YVAl₆ (space group I4mm, #107) | PET-OMat-S (machine-learned potential) | volume 17.2 Å³ per atom
bct Si (space group I4/mmm, #139) | PET-OMat-S (machine-learned potential) | volume 21.6 Å³ per atom; vs expt.: Si (Fd-3m): volume = 20.02 Å³/atom (298 K, diffraction)
B2 PdAl | PET-OMat-S (machine-learned potential) | volume 14.6 Å³ per atom
Cd₄S₂SeTe (space group Cm, #8) | Stillinger-Weber (force field) | volume 27.7 Å³ per atom
MnPSe₃ (space group R3̄, #148) | rev-vdW-DF2 (remark: not the ground state) | volume 22.6 Å³ per atom
GeC₇ (space group P4̄3m, #215) | GFN1-xTB (tight binding) | volume 7.1 Å³ per atom
SnGeO₄ (space group Pmn2₁, #31) | SevenNet-0 (machine-learned potential) | volume 11.1 Å³ per atom
NiZnAl₄ (space group I422, #97) | GGA-PBEsol | volume 14.6 Å³ per atom
Si₇C (space group P4̄3m, #215) | GGA-PBE | volume 17.5 Å³ per atom
stannite Cu2ZnGeS4 (space group I-42m) | PET-MAD-S 1.6 (machine-learned potential) | volume 18.6 Å³ per atom
YInH₆O₆ (space group P6̄, #174) | SevenNet-l3i5+D3(BJ) (machine-learned potential) | volume 8.6 Å³ per atom
cubic SrF₂ | PET-MAD-S 1.6 (machine-learned potential) | volume 16.2 Å³ per atom; vs expt.: volume = 16.26 Å³/atom (diffraction)